- Ti2PtNiSi2 (Pmc21), (010) surface, 21.7 Å film: PET-OMat-S+D3(BJ) (machine-learned potential) surface energy per unit area 3.03 J/m^2
- Pb4S2SeTe (P2/m), neutral Pb-on-S antisite (site 1 of 2), 32-atom cell: r2SCAN total magnetization of the cell 2 μB, largest on-site spin moment 0.412 μB
- monoclinic CoGe (C2/m): BLYP density of states within about 0.2 eV of the Fermi energy 0.535 states/eV per atom
- defect chalcopyrite Ga$_{2}$ZnS$_{4}$: MS2 calculated maximum gap around the Fermi energy 2.879 eV, calculated HOMO-LUMO gap 2.879 eV
- (110)-oriented cubic ordered K0.5Rb0.5Au surface (Fm-3m, No. 225), d_slab = 11.6 Å: r2SCAN+rVV10 (remark: doubtful: it includes the strain energy of another functional's geometry) surface energy per unit area 0.30 J/m^2
- rock-salt YSb (Fm-3m), (001) surface, 9.2 Å film: SevenNet-0 (machine-learned potential) surface energy per unit area 0.54 J/m^2
- tetragonal MoReO$_{6}$ (#99), neutral H in an interstitial position, supercell of 32 atoms: r2SCAN density of states within about 0.4 eV of the Fermi energy 0.192 states/eV per atom
- orthorhombic W$_{2}$VN$_{3}$ (010) surface (#38), t$_{film}$ = 4.3 Å: r2SCAN+SOC density of states within about 0.2 eV of the Fermi energy 0.642 states/eV per atom
- monoclinic Mo$_{4}$SSe$_{7}$ (#8), 2D form, layer number N = 1: LDA (remark: doubtful) E$_{vac}$ − E$_{VBM}$ 5.59 eV
- monoclinic SnSSe (#6): GLLB-SC direction-averaged hole mass m$_{h}$ (harmonic mean) 0.538 m0
- Li2AgSn (F-43m), Pd substituting for Ag, 1 in 8: r2SCAN lattice constant a 6.508 angstrom, mean distance between the dopant and its 8 nearest neighbours 2.773 angstrom, relative variation of the volume per atom -1.188 %
- GaLi$_{2}$, (010)-oriented slab, film thickness ~9 Å: PBEsol lattice constant a 4.296 angstrom, cell parameter along the b axis 4.469 angstrom, average nearest-neighbor distance 2.689 angstrom, vertical distance between the top and bottom atoms 8.824 angstrom
- trigonal Sn$_{4}$SiGe$_{3}$ (#156): PBEsol density of states within about 0.4 eV of the Fermi energy 0.140 states/eV per atom
- orthorhombic Li$_{4}$GeO$_{4}$ (#63): PBEsol lattice constant a 7.779 angstrom, cell parameter along the b axis 7.324 angstrom, cell length c 6.044 angstrom, D$_{calc}$ 3.171 g/cm3, average nearest-neighbor distance 1.845 angstrom, average nearest-neighbor distance around Ge (CN = 4) 1.776 angstrom; vs observed: a = 7.772 Å (polycrystal, powder X-ray Rietveld refinement, on the paper's own axes)
- trigonal Ga$_{4}$Se$_{3}$S (#156), neutral H in an interstitial position, supercell of 32 atoms: PBE+D3 calculated HOMO-LUMO gap 0.000 eV
- GeSi4C (Imm2): PBEsol density of states within about 0.4 eV of the Fermi energy 0.077 states/eV per atom